With r2SCAN, we obtain for ScInN2 in R-3m a theoretical VBM–CBM gap of 2.26 eV.

With PBEsol, we obtain for CdZnTe2 in P3m1 (+1.5% biaxial strain in the (0001) plane) a V/N of 31.4 Å^3/atom.

Calculations on orthorhombic In1 Nb1 O4 in Cmmm (on the lattice of BiNbO4) with PBE yield a theoretical VBM–CBM gap of 1.60 eV.

With PBEsol, we obtain for tetragonal Ba1 O2 Pb1 S1 in P4/mmm (remark: doubtful) an electronic DOS in a window of about ±0.2 eV centered on the Fermi energy of 0.293 states/eV per atom.

Calculations on Te in Pm-3m with PBE yield a V/N of 32.5 Å^3/atom. Measurements on Te (P3121) find a volume of 33.99 Å³/atom (diffraction).

Calculations on rhombohedral In1 N5 Sc4 in R-3m (-3% biaxial strain in the (0001) plane) with PBEsol yield an average of the two in-plane principal stresses (tension taken as positive) of -15.99 GPa.

With PBE+D3(BJ), we obtain for tetragonal Br2 Cu1 Li1 in P-4m2 (-1.5% biaxial strain in the (001) plane) (remark: without LO-TO splitting) a highest optical phonon frequency at Γ of 347 cm^-1.

With PBEsol, we obtain for monoclinic Al1 Ga1 O8 Sc2 Si1 in Cm (+2% biaxial strain in the (010) plane, other dimensions held) an elastic strain energy of 9.601 meV atom⁻¹ and an average of the two in-plane principal stresses (tension taken as positive) of 7.046 GPa.

With PET-OMAD-S (machine-learned potential), we obtain for TlLaAsCl in R3m a bulk modulus K of 22 GPa.

With PET-OMAD-S+D3(BJ) (machine-learned potential), we obtain for orthorhombic Cd3 Hg3 Mg2 S8 in P222 a lowest zone-center optical phonon frequency (negative if imaginary) of 20.20 cm^-1.

Calculations on K3AgCr2O8 in P-3m1 (on the lattice of K3NaCr2O8) with PBEsol (remark: doubtful) yield a directionally averaged hole effective mass (harmonic mean) of 5.359 m_0.

Calculations on tetragonal Al2 Hf1 O6 Pb1 in P4/mmm (at 4 GPa) with PBE yield a directionally averaged hole effective mass (harmonic mean) of 0.437 m_0.

Calculations on monoclinic Mo1 Ti1 in C2/m (+2.25% uniaxial strain along [001]) with PET-OMat-S (machine-learned potential) yield an elastic strain energy of 3.005 meV atom⁻¹ and a uniaxial stress σ (positive in tension) of 2.669 GPa.

With PET-OMat-S (machine-learned potential), we obtain for tetragonal Hf1 O8 Zr3 in P-4m2 (+2.25% biaxial strain in the (100) plane) a V/N of 11.8 Å^3/atom.

With PBE+D3(BJ), we obtain for a sheet of Sn3MgO4 (+1.5% biaxial strain in its plane) (remark: doubtful) a conduction band minimum below the vacuum level of 2.13 eV.

Calculations on cubic Cd1 O6 Sb1 Ta1 in F-43m with SevenNet-0+D3(BJ) (machine-learned potential) yield a lowest zone-center optical phonon frequency (negative if imaginary) of -238.2 cm^-1.

Calculations on rhombohedral Li8 O6 W1 in R-3 with r2SCAN (remark: doubtful) yield an electronic DOS in a window of about ±0.4 eV centered on the Fermi energy of 0.440 states/eV per atom.

With MACE-MPA-0+D3(BJ) (machine-learned potential), we obtain for rhombohedral Ga2 Se1 Te1 in R3m (-0.75% biaxial strain in the (0001) plane) a V/N of 26.7 Å^3/atom.

With PBEsol, we obtain for RhCu3 in Cmme an electronic DOS in a window of about ±0.2 eV centered on the Fermi energy of 0.712 states/eV per atom.

With RPBE+D3, we obtain for trigonal C3 Si2 Sn1 in P3m1 (-3% biaxial strain in the (0001) plane) an elastic strain energy of 31.70 meV atom⁻¹ and an average of the two in-plane principal stresses (tension taken as positive) of -13.77 GPa.

Calculations on alpha-SnS in Pnma (-2.4% biaxial strain in the (100) plane) with rVV10 (remark: without LO-TO splitting) yield a highest optical phonon frequency at Γ of 260 cm^-1.

With PBEsol, we obtain for Hg2SeTe in P-4m2 a density ρ of 7.942 g/cc, a mean nearest-neighbour (NN) spacing of 2.717 angstrom, a lattice parameter along the a axis of 4.489 angstrom, a c-axis length of 6.305 angstrom and a mean Hg-site bond distance (CN = 4) of 2.744 angstrom.

Calculations on pyrite FeS2 with PBEsol (remark: doubtful: the gap is so narrow that the bands may be inverted) yield an average electron effective mass of 0.34 m_0.

With r2SCAN, we obtain for Hf3ZrO8 in P-42m (-1% uniaxial strain along [001]) a lattice parameter along the a axis of 5.073 angstrom, a c-axis length of 5.157 angstrom, a density ρ of 9.444 g/cc, a mean nearest-neighbour (NN) spacing of 2.063 angstrom and an average lateral strain of 0.111 %.